DFT results

optB86b-vdW predicts that aluminate sodalite Ca4Al6WO16 [I-43m] has a computed band gap of 4.0 eV.

r2SCAN gives MgCu2-type CaAl2 an isotropic shear modulus of 46.0 GPa, an isotropic Young's modulus of 111 GPa, an isotropic Poisson's ratio of 0.202, an elastic constant C11 of 125 GPa, an elastic constant C12 of 30.3 GPa and an elastic constant C13 of 30.3 GPa. In experiments on it, the Young's modulus is 85.5 GPa (nanoindentation) and the C11 is 97 GPa.

r2SCANh predicts that hexagonal MnAs has a spin moment of Mn of 4.12 μB and a spin moment of As of 0.23 μB. Experimentally, it has an ordered moment of 3.5 μB (NiAs type, powder, for Mn, 130 K, magnetic form factor extrapolated to zero scattering vector, neutron diffraction) and an ordered moment of 0.23 μB (NiAs type, for As, induced, antiparallel to Mn moment, neutron diffraction).

r2SCANh gives rock-salt CaSe [Fm-3m] a TO phonon at Γ of 181 cm⁻¹. In experiments on it, the zone-centre TO phonon is 168 cm⁻¹.

PBEsol gives cubic Mg2 Pb1 [Fm-3m] a volume of 27 Å³/atom. Experimentally, it has a volume of 26.62 Å³/atom (diffraction).

PBEsol gives orthorhombic Cu1 Rb2 S4 V1 [Fddd] a computed band gap of 1.3 eV.

r2SCAN+rVV10 gives cubic Cu3 Li1 S4 Ti1 [P-43m] a formation energy of -1.0 eV/atom.

vdW-DF-cx gives half-Heusler MnNiSb [F-43m] a longitudinal speed of sound of 4.98 km/s, a transverse speed of sound of 2.60 km/s and a Debye temperature of 340 K. As measured, it has a Debye temperature of 312 K (bulk value, inelastic neutron scattering).

r2SCAN+D4 gives AlO(OH) [Pmn21] a lattice constant a of 2.826 Å, a lattice constant b of 4.212 Å and a lattice constant c of 4.700 Å. Experiment gives AlO(OH) (Pmn21) a = 2.832, b = 4.224, c = 4.713 Å (diffraction, on the paper's own axes).

optB86b-vdW predicts that CsSCN [Pnma] has an isotropic shear modulus of 5.52 GPa, an isotropic Young's modulus of 14.8 GPa, an isotropic Poisson's ratio of 0.340, an elastic constant C11 of 20.4 GPa, an elastic constant C12 of 7.7 GPa and an elastic constant C13 of 17.0 GPa.

PBE+D3 predicts that defect chalcopyrite HgGa2Se4 has a volume of 26 Å³/atom.

RPBE predicts that wurtzite CdSe [P63mc] has an isotropic shear modulus of 14.4 GPa, an isotropic Young's modulus of 38.5 GPa, an isotropic Poisson's ratio of 0.336, an elastic constant C11 of 59.4 GPa, an elastic constant C12 of 31.9 GPa and an elastic constant C13 of 25.5 GPa. When it is measured, the shear modulus is 15.29 GPa (polycrystal, 295 K, from pulse-echo speeds of sound), the Young's modulus is 42 GPa, the Poisson's ratio is 0.37, the C11 is 70.46 GPa (hexagonal, single crystal, 298 K), the C12 is 45.2 GPa (hexagonal, single crystal, constant electric field) and the C13 is 39.3 GPa (hexagonal, single crystal, constant electric field).